WO3 (R-3c, no. 167) / PET-OMat-S (machine-learned potential) / volume 14.3 Å³/atom; vs measured: WO3 (P21/c): volume 13.22 Å³/atom (diffraction)